compound & space group & case & theory & remark & volume [Å³ per atom] & measured \\
\hline
cubic Al$_{2}$Co & Fm-3m & - & LDA & - & 14.2 & - \\
rhombohedral magnesium metasilicate & R3c & at a pressure of 6 GPa & rigid-ion Morse (force field) & - & 8.7 & MgSiO3 (Pbca) at ambient pressure: volume 10.42 Å³/atom (diffraction) \\
rhombohedral Se$_{6}$SnTi$_{2}$ & R-3 & - & r²SCAN+D3(BJ) & - & 23.6 & - \\
trigonal CsI$_{3}$K$_{2}$ & P-3m1 & - & PBEsol & - & 47.1 & - \\
PbGe3Sn2S2Se4 & Amm2 & - & rev-vdW-DF2 & - & 24.9 & - \\
monoclinic N$_{4}$Sc$_{5}$Y & C2/m & - & r²SCAN+rVV10 & - & 14.8 & - \\
tetragonal Cu$_{2}$Pt$_{3}$W & P4/mmm & - & PBEsol & - & 13.9 & - \\
orthorhombic diantimony trisulfide & - & uniaxial strain ∥ [001]: +2% & r²SCAN+D3(BJ) & - & 24.9 & unstrained Sb2S3 (Pnma): volume 24.16 Å³/atom (diffraction) \\
cubic Co$_{2}$InTi & Fm-3m & - & r²SCAN & doubtful & 13.8 & - \\
tetragonal MgO$_{2}$Zn & P-4m2 & biaxially strained by -4.5% in the (001) plane & LDA & - & 11.2 & - \\
NbV2 & Fd-3m & - & PBEsol & - & 14.7 & - \\
Nb6InSn & Pm-3 & - & r²SCAN & - & 18.7 & - \\
tetragonal GaNi$_{2}$Pd & P4/mmm & - & HSE06 & doubtful: it relaxed to a cell whose proportions differ from the given one's by over 8% & 12.9 & - \\
monoclinic I$_{2}$SSr$_{4}$Te & P2/m & - & optB88-vdW & - & 36.0 & - \\
tetragonal LiMoNaO$_{4}$ & I-4 & - & SevenNet-0 (machine-learned potential) & - & 16.8 & - \\
monoclinic Cd$_{2}$Cs$_{4}$SSe$_{3}$ & Cm & - & MACE-MPA-0 (machine-learned potential) & - & 39.1 & - \\
monoclinic Na$_{2}$S$_{3}$ScSeY & Pm & - & r²SCAN+SOC & - & 22.1 & - \\
trigonal As$_{4}$Ba$_{3}$Cu$_{2}$Mg$_{2}$ & P-3m1 & - & Hartree-Fock & - & 29.3 & - \\
Ti4SnC2Se & P-6m2 & - & PBEsol & - & 13.8 & - \\
KAgO2 & Cmcm & - & r²SCAN+D4 & - & 18.2 & - \\
SC16 GaAs & Pa-3 & - & PET-OMAD-S (machine-learned potential) & - & 20.9 & GaAs (F-43m): volume 22.59 Å³/atom (diffraction) \\
trigonal Cd$_{2}$OSe & P3m1 & at a pressure of 1 GPa & PBEsol & - & 21.2 & - \\
tetragonal Cs$_{5}$CuO$_{2}$Te & P4/mmm & - & LDA+U & - & 34.4 & - \\
cubic Br$_{6}$Cs$_{2}$GaNa & Fm-3m & - & TM & - & 31.7 & - \\